Computed values

crystal & space group & system & functional & result & measured \\
\hline
Ca(OH)2 & P-3m1 & - & revPBE & lattice constant a 3.676 Å; lattice parameter c 5.498 Å & a = 3.589, c = 4.911 Å \\
Cs2PdSe8 & I41/acd & - & SCAN & cell volume per atom 34.0 Å3/atom & - \\
Mo5Ge3 & P63/mcm & - & r2SCAN-L & net magnetization 0.00 Bohr magnetons per atom & - \\
K2Ce(PO4)2 & I41/amd & - & vdW-DF3-opt2 & computed bandgap 1.53 eV & K2Ce(PO4)2 (P21/c): band gap = 2.46 eV (optical absorption) \\
Tl₄Nb₂S₁₁ & P-1 & - & optB88-vdW & E_f -0.63 eV/atom & - \\
scheelite LiLuF₄ & - & - & rVV10 & lattice constant a 5.155 Å; lattice parameter c 10.658 Å & a = 5.13, c = 10.55 Å \\
CuN3 & I41/a & - & B3LYP & computed bandgap 4.05 eV & band gap = 4.17 eV \\
PrAlO3 & R-3c & - & DFT (LDA) & cell volume per atom 10.4 Å3/atom & volume = 10.78 Å³/atom (diffraction) \\
Na2B8O13 & P21/c & - & rVV10 & E_f -2.50 eV/atom & formation enthalpy = -2.6645 eV/atom (298 K) \\
Tl₂TeI₆ & P2₁/c & - & PBE+D3 & E_f -0.38 eV/atom & - \\
bixbyite In₂O₃ & - & - & r2SCAN0 & computed smallest direct gap 3.82 eV & band gap = 2.93 eV (bixbyite) \\
andradite garnet Ca₃Fe₂Si₃O₁₂ & - & - & HSE06+D3 & second-order elastic constant C33 298 GPa; second-order elastic constant C44 85.4 GPa; second-order elastic constant C66 85.4 GPa & C44 = 85 GPa (andradite, garnet, single crystal, 298 K, 96 mol% andradite) \\
Pb7Bi4Se13 & C2/m & - & DFT (PBEsol) & E_f -0.46 eV/atom & - \\
La₃LuSe₆ & Pnnm & - & LAK & E_f -2.20 eV/atom & - \\
Zn₂P₂S₆ & C2/m & geometry: r2SCAN-rVV10 & an optimally tuned hybrid with spin-orbit coupling & computed bandgap 3.62 eV & optical gap = 3.4 eV \\
anatase TiO2 & I41/amd & - & DFT (LDA) & E_f -3.40 eV/atom & formation enthalpy = -939.7 kJ/mol (anatase, 298 K) \\